First-principles data

* In2NAs (Pmc21), (110) surface, 10.1 Å film: hybrid DFT (HSE06) electron affinity (EA) 4.41 eV
* Ba₂Zn₇In (No. 21), Sr_Ba center, 1 in 6: r²SCAN+SOC N(E) within ~0.4 eV of EF 0.534 states/eV per atom
* ordered Cd₀.₂₅Hg₀.₇₅S₀.₂₅Te₀.₇₅ (No. 160), Cu_Cd center, 1 in 4: optPBE-vdW calculated E_gap (HOMO-LUMO) 0.000 eV
* TbPo (No. 225): HISS calculated Eg 0.00 eV
* La₃Co₂Ge₄ (No. 12): DFT (r2SCAN) N(E) within ~0.2 eV of EF 0.503 states/eV per atom
* V2CoNiSi2 (R-3m), neutral V-on-Ni antisite, 24-atom cell, from the pure elements: DFT (r2SCAN) (remark: doubtful) defect formation energy 1.19 eV
* Mg₂TiIn₃S₈ (No. 166), V_Mg⁰ center, 28-atom cell, from the pure elements: PET-OMat-S+D3(BJ) (machine-learned potential) defect formation energy 2.65 eV
* M-YNbO₄, Lu_Nb center, 1 in 4: DD-r²SCANH calculated largest energy gap near the Fermi level 2.888 eV, calculated E_gap (HOMO-LUMO) 2.834 eV, net μ_spin per cell 2 μ_B, highest spin moment of any atom 0.618 μ_B; vs measured: YNbO4 (C2/c): optical gap = 4.4 eV (at an unstated temperature, from Tauc plots of transmittance, on a single crystal)
* ordered In₀.₅Ga₀.₅O (No. 166), (101̄0) slab, 3.5 Å film: DFT (r2SCAN) E_surf 1.17 J/m²
* Sc₂W₂C₃ (No. 12): DFT (r2SCAN) N(E) within ~0.2 eV of EF 0.305 states/eV per atom
* GdAlH₆ (No. 166): DFT (r2SCAN) highest spin moment of any atom 6.756 μ_B
* MnFeCo₂Ni₄ (No. 99): optPBE-vdW N(E) within ~0.4 eV of EF 1.118 states/eV per atom, spin polarization around the Fermi energy -0.88 %, highest spin moment of any atom 2.855 μ_B